First-principles data

## SrCo2H6 (Pmma)
DFT (r2SCAN) results
volume: 9.0 Å³ per atom

## selenium monoiodide (Se2I2) (No. 41)
r²SCAN+rVV10 results
volume: 34.5 Å³ per atom

## Co3Zn5 (No. 65)
DFT (r2SCAN) results
volume: 12.5 Å³ per atom

## MnC4H2N8·6H2O (P-1)
r²SCAN+rVV10 results
volume: 9.3 Å³ per atom
experiment: volume = 9.39 Å³/atom (293 K, diffraction)

## thortveitite-type indium digermanate
DFT (r2SCAN) results
volume: 13.0 Å³ per atom
experiment: volume = 12.54 Å³/atom (diffraction)

## magnesia (MgO)
DFT (r2SCAN) results
volume: 9.3 Å³ per atom
experiment: volume = 9.34 Å³/atom (300 K, diffraction)

## La2Mn3Cu9Sb7 (No. 174)
DFT (r2SCAN) results
volume: 19.2 Å³ per atom

## BaPt3Si (P4mm)
DFT (r2SCAN) results
volume: 19.7 Å³ per atom

## WZ indium(III) phosphide
DFT (r2SCAN) results
volume: 25.8 Å³ per atom
experiment: InP (F-43m): volume = 25.27 Å³/atom (diffraction)

## cesium monoxide (Cs2O) (No. 166)
hybrid DFT (HSE06) results
volume: 37.7 Å³ per atom
experiment: volume = 33.10 Å³/atom (diffraction)

## alpha-strontium carbodiimide
r²SCAN+rVV10 results
volume: 16.4 Å³ per atom
experiment: SrCN2 (R-3m): volume = 17.12 Å³/atom (293 K, diffraction)

## YMnB (No. 129)
DFT (r2SCAN) results
volume: 16.8 Å³ per atom

## Sr2LuRuO6 double perovskite
hybrid DFT (HSE06) results
volume: 13.3 Å³ per atom
experiment: volume = 13.36 Å³/atom (diffraction)

## LiCaFeF6 (P-31c)
hybrid DFT (HSE06) results
volume: 12.5 Å³ per atom

## Tl8S3I2 (C2/m)
r²SCAN+rVV10 results
volume: 35.0 Å³ per atom

## K2NaSb (No. 194)
DFT (r2SCAN) results
volume: 37.5 Å³ per atom